First-principles data

intermetallic Sr₂Pd₂Al (Fdd2) was studied in GGA-PBEsol, where its lattice constant a equals 10.24 Å, its lattice constant b equals 15.63 Å, its lattice constant c equals 5.984 Å, its density equals 5.759 g/cm³ and its mean distance to the nearest neighbour equals 2.772 Å. As measured, it has a = 10.415, b = 15.582, c = 6.044 Å (293 K, diffraction, on the paper's own axes).
Ge₄SSeTe₂ (Cmmm) was studied in r²SCAN, where its lattice constant a equals 8.147 Å, its lattice constant b equals 11.53 Å, its lattice constant c equals 4.077 Å, its density equals 5.696 g/cm³ and its mean distance to the nearest neighbour equals 2.834 Å.
Within r²SCAN, LaPtAlGe (Cmcm) (-2% uniaxial strain along [010]) is found to have a lattice constant a of 4.364 Å, a lattice constant b of 17.62 Å, a lattice constant c of 4.362 Å, a density of 8.585 g/cm³, a mean distance to the nearest neighbour of 2.675 Å and a shortest distance from Ge to its first shell of neighbours of 2.443 Å.
Al₂In₆Sb₃As₅ (R3m) (at a pressure of 1 GPa) was studied in r²SCAN, where its lattice constant a equals 4.342 Å, its lattice constant c equals 85.25 Å, its density equals 5.307 g/cm³, its mean distance to the nearest neighbour equals 2.620 Å, its shortest distance from In to its first shell of neighbours equals 2.619 Å and its longest distance from In to its first shell of neighbours equals 2.810 Å.
Within r²SCAN, intermetallic Ti₃Cu₂Al₄ (C2/m) is found to have a lattice constant a of 9.327 Å, a lattice constant b of 4.248 Å, a lattice constant c of 7.900 Å, a density of 4.661 g/cm³, a mean distance to the nearest neighbour of 2.516 Å and a β of the conventional cell of 120.5 °.
scandium zinc antimonide (Sc₂ZnSb₄) (P4̄m2) (under biaxial strain of -0.8% in the (001) plane) was studied in r²SCAN, where its lattice constant a equals 4.143 Å, its lattice constant c equals 9.875 Å, its density equals 6.293 g/cm³, its mean distance to the nearest neighbour equals 2.848 Å, its shortest distance from Sb to its first shell of neighbours equals 2.643 Å and its longest distance from Sb to its first shell of neighbours equals 3.141 Å.
D022-type AlNi₃ was studied in r²SCAN, where its lattice constant a equals 3.621 Å, its lattice constant c equals 6.712 Å, its density equals 7.665 g/cm³ and its mean distance to the nearest neighbour equals 2.468 Å. Measurements on AlNi3 (Pm-3m) find a density of 7.5 g/cm³.
Within r²SCAN, Sn₄Ge₁₀SiC (P1) is found to have a lattice constant a of 6.992 Å, a lattice constant b of 8.148 Å, a lattice constant c of 8.163 Å, a density of 5.420 g/cm³, a mean distance to the nearest neighbour of 2.356 Å and a shortest distance from C to its first shell of neighbours of 2.045 Å.
hexagonal WC (P6̄m2) (uniaxial strain ∥ [112̄0]: -3%) was studied in r²SCAN, where its lattice constant a equals 2.910 Å, its lattice constant c equals 2.847 Å, its density equals 15.90 g/cm³, its mean distance to the nearest neighbour equals 2.182 Å, its shortest distance from C to its first shell of neighbours equals 2.182 Å and its longest distance from C to its first shell of neighbours equals 2.206 Å. Experimentally, unstrained WC (P-6m2) has a density of 15.8 g/cm³ (297 K, approximate). Experimentally, unstrained WC (hexagonal, P-6m2) has a = 2.9, c = 2.8 Å.
K2NiF4-type RuSr₂O₄ was studied in r²SCAN, where its lattice constant a equals 3.855 Å, its lattice constant c equals 12.84 Å, its density equals 5.926 g/cm³ and its mean distance to the nearest neighbour equals 2.119 Å. As measured, it has a = 3.875, c = 12.728 Å (K2NiF4 type) and a density of 5.911 g/cm³ (K2NiF4 type).
Within r²SCAN, barium strontium telluride (BaSrTe₂) (P4/mmm) is found to have a lattice constant a of 4.880 Å, a lattice constant c of 6.901 Å, a density of 4.851 g/cm³ and a mean distance to the nearest neighbour of 3.450 Å.
Within r²SCAN, BiSbO₂Se (Cmmm) is found to have a lattice constant a of 5.404 Å, a lattice constant b of 12.16 Å, a lattice constant c of 5.436 Å, a density of 8.213 g/cm³, a mean distance to the nearest neighbour of 2.436 Å and a shortest distance from Bi to its first shell of neighbours of 2.365 Å.
Within r²SCAN, intermetallic Nb₈Au (I4/mmm) (under biaxial strain of -2% in the (001) plane) is found to have a lattice constant a of 9.544 Å, a lattice constant c of 3.480 Å, a density of 9.850 g/cm³, a mean distance to the nearest neighbour of 2.826 Å, a shortest distance from Nb to its first shell of neighbours of 2.812 Å and a longest distance from Nb to its first shell of neighbours of 3.480 Å.
Within r²SCAN, lead cadmium sulfide (Pb₂CdS₃) (I4/mmm) is found to have a lattice constant a of 4.166 Å, a lattice constant c of 17.26 Å, a density of 6.908 g/cm³ and a mean distance to the nearest neighbour of 2.680 Å.
platinum zirconium molybdenum selenide (PtZrMoSe₆) (P3m1) was studied in r²SCAN+rVV10, where its lattice constant a equals 3.634 Å, its lattice constant c equals 17.73 Å, its density equals 7.009 g/cm³ and its mean distance to the nearest neighbour equals 2.582 Å.
Pt3Ni2CuAl6 (Cmmm) (-1.5% biaxial strain in the (001) plane) was studied in r²SCAN, where its lattice constant a equals 5.698 Å, its lattice constant b equals 17.21 Å, its lattice constant c equals 3.263 Å, its density equals 9.632 g/cm³, its mean distance to the nearest neighbour equals 2.583 Å and its shortest distance from Ni to its first shell of neighbours equals 2.563 Å.
Within r²SCAN, Ga₂In₂N₃As (P3m1) (uniaxial strain ∥ [0001]: +0.8%) is found to have a lattice constant a of 3.560 Å, a lattice constant c of 11.79 Å, a density of 6.234 g/cm³, a mean distance to the nearest neighbour of 2.072 Å, a shortest distance from N to its first shell of neighbours of 1.940 Å and a longest distance from N to its first shell of neighbours of 2.189 Å.
Within GGA-PBEsol, intermetallic FeCoPt (P6₃/mmc) is found to have a lattice constant a of 4.083 Å, a lattice constant c of 5.175 Å, a density of 13.77 g/cm³, a mean distance to the nearest neighbour of 2.434 Å, a shortest distance from Fe to its first shell of neighbours of 2.357 Å and a longest distance from Fe to its first shell of neighbours of 2.689 Å.
RhAl2Cu2 (P4/m) (-0.5% biaxial strain in the (001) plane) was studied in GGA-PBEsol, where its lattice constant a equals 6.187 Å, its lattice constant c equals 3.375 Å, its density equals 7.301 g/cm³, its mean distance to the nearest neighbour equals 2.548 Å and its shortest distance from Cu to its first shell of neighbours equals 2.530 Å.
intermetallic Co₃Ga (Cmcm) (ISPIN = 1) was studied in GGA-PBEsol, where its lattice constant a equals 6.737 Å, its lattice constant b equals 7.216 Å, its lattice constant c equals 3.584 Å, its density equals 9.399 g/cm³ and its mean distance to the nearest neighbour equals 2.378 Å.
Within HSE06+D3, triclinic rubrene (C₄₂H₂₈) is found to have a lattice constant a of 6.998 Å, a lattice constant b of 8.445 Å, a lattice constant c of 11.93 Å, a density of 1.317 g/cm³ and a mean distance to the nearest neighbour of 1.145 Å. When it is measured, a = 8.095, b = 11.075, c = 11.901 Å (153 K, X-ray diffraction, on the paper's own axes).
Hg₃Cd₂S₂Se₃ (Cm) (under biaxial strain of -1.2% in the (100) plane) was studied in r²SCAN, where its lattice constant a equals 14.26 Å, its lattice constant b equals 4.245 Å, its lattice constant c equals 10.38 Å, its density equals 6.779 g/cm³, its mean distance to the nearest neighbour equals 2.588 Å and its shortest distance from S to its first shell of neighbours equals 2.540 Å.
Within r²SCAN, niobium telluride (NbTe₄) (P4/mcc) (uniaxial strain ∥ [001]: +1.5%) is found to have a lattice constant a of 6.581 Å, a lattice constant c of 7.043 Å, a density of 6.569 g/cm³, a mean distance to the nearest neighbour of 2.907 Å, a shortest distance from Te to its first shell of neighbours of 2.907 Å and a longest distance from Te to its first shell of neighbours of 2.968 Å. As measured, unstrained NbTe4 (P4/mcc) has a = 6.503, c = 6.833 Å (X-ray diffraction).
Within r²SCAN+D3(BJ), CuO2F (C2221) (-3% biaxial strain in the (001) plane) (remark: doubtful) is found to have a lattice constant a of 5.522 Å.